DFT-r2SCAN predicts that Sn₄AuNi [P2₁/c, No. 14] has a heat of formation of -0.04 eV atom⁻¹.
DFT-HSE06 predicts that Au₃Pd₇ [C2/m, No. 12] (remark: doubtful: it includes the strain energy of another functional's geometry) has a heat of formation of -0.09 eV atom⁻¹.
r²SCAN+SOC gives CuGe₂As₃ [Imm2, No. 44] a heat of formation of -0.07 eV atom⁻¹.
DFT-HSE06 gives Sn₃Mg₆Sr₂ [P6̄2m, No. 189] (remark: doubtful: it includes the strain energy of another functional's geometry) a heat of formation of -0.36 eV atom⁻¹.
DFT (LDA) predicts that CoTaTe₂ [P2₁/c, No. 14] (remark: doubtful: it includes the strain energy of another functional's geometry) has a heat of formation of -0.27 eV atom⁻¹.
DFT-r2SCAN gives Ga₂Ru₂La₂C [C2/m, No. 12] a heat of formation of -0.62 eV atom⁻¹.
DFT (LDA) gives Zn₄CdSe₄Te [Imm2, No. 44] (remark: doubtful: it includes the strain energy of another functional's geometry) a heat of formation of -0.57 eV atom⁻¹.
WC gives BiSnAu₂ [Pmmn, No. 59] a heat of formation of -0.05 eV atom⁻¹.
DFT (LDA) predicts that ScGe₃ [P6₃/mmc, No. 194] (remark: doubtful: it includes the strain energy of another functional's geometry) has a heat of formation of -0.36 eV atom⁻¹.
DFT (LDA) gives Zn₃HgCdSe₅ [Imm2, No. 44] (remark: doubtful: it includes the strain energy of another functional's geometry) a heat of formation of -0.52 eV atom⁻¹.
DFT-HSE06 gives Sc3Ru2Au [P4/mmm] (remark: doubtful: it includes the strain energy of another functional's geometry) a heat of formation of -0.85 eV atom⁻¹.
mBEEF gives Au4AgSn [C2/m] (remark: doubtful: it includes the strain energy of another functional's geometry) a heat of formation of -0.07 eV atom⁻¹.
RPA@r²SCAN predicts that Y₂LaB₆ [R3̄m, No. 166] (remark: doubtful: it includes the strain energy of another functional's geometry) has a heat of formation of -0.47 eV atom⁻¹.
DFT (LDA) gives InRh₃Mg₂ [Cmmm, No. 65] (remark: doubtful: it includes the strain energy of another functional's geometry) a heat of formation of -0.49 eV atom⁻¹.
DFT-PBEsol gives ZrFe2OsB2 [Cmmm] a heat of formation of -0.48 eV atom⁻¹.
PBEsol+D3(BJ) predicts that Hg₇ZnSe₄Te₄ [P3m1, No. 156] (remark: doubtful: it includes the strain energy of another functional's geometry) has a heat of formation of -0.06 eV atom⁻¹.
DFT-r2SCAN gives VTiO₄ [P2₁/m, No. 11] a heat of formation of -2.92 eV atom⁻¹.
DFT-HSE06 predicts that Ru₃Co₃TiTa [Pm, No. 6] (remark: doubtful: it includes the strain energy of another functional's geometry) has a heat of formation of 0.09 eV atom⁻¹.
DFT-r2SCAN gives NbCuCs₂S₄ [Fddd, No. 70] a heat of formation of -1.31 eV atom⁻¹.
PET-OMAD-S (machine-learned potential) predicts that CaZnPb [P63mc] has a heat of formation of -0.41 eV atom⁻¹.
r²SCAN+SOC gives Ta6RhPt5 [Immm] (remark: doubtful: it includes the strain energy of another functional's geometry) a heat of formation of -0.67 eV atom⁻¹.
PET-OMat-S (machine-learned potential) gives Rb2TlBr3 [Immm] a heat of formation of -1.58 eV atom⁻¹.
DFT-PBEsol predicts that Bi₂Ba₄S [C2/m, No. 12] has a heat of formation of -1.23 eV atom⁻¹.
DFT-r2SCAN predicts that In₃SbS₆ [P2₁/m, No. 11] has a heat of formation of -0.64 eV atom⁻¹.
DFT (LDA) gives CoFe₃B₄ [Cm, No. 8] (remark: doubtful: it includes the strain energy of another functional's geometry) a heat of formation of -0.49 eV atom⁻¹.
DFT-HSE06 gives Y2VIrRh2 [C2/m] (remark: doubtful: it includes the strain energy of another functional's geometry) a heat of formation of -0.92 eV atom⁻¹.
Experimentally, GeO2 (P42/mnm) has a formation enthalpy of -580.1 kJ/mol (298.15 K). rSCAN gives rutile GeO2 [P42/mnm] (remark: doubtful: it includes the strain energy of another functional's geometry) a heat of formation of -1.89 eV atom⁻¹.
rVV10 predicts that a nanosheet of Ti₂Hf₃Se₈Te₂ [Cm, No. 8] (number of layers: 1) has a heat of formation of -0.98 eV atom⁻¹.
DFT (LDA) predicts that HgRh₂IrLa₂ [C2/m, No. 12] (remark: doubtful: it includes the strain energy of another functional's geometry) has a heat of formation of -0.54 eV atom⁻¹.
r²SCAN+rVV10 gives MnTe₂S₆ [C2/m, No. 12] a heat of formation of -0.27 eV atom⁻¹.
DFT-r2SCAN gives MoBi₆O₁₂ [R3̄, No. 148] a heat of formation of -1.48 eV atom⁻¹.
DFT-PBEsol gives RuRhNiAl3 [P4mm] a heat of formation of -0.81 eV atom⁻¹.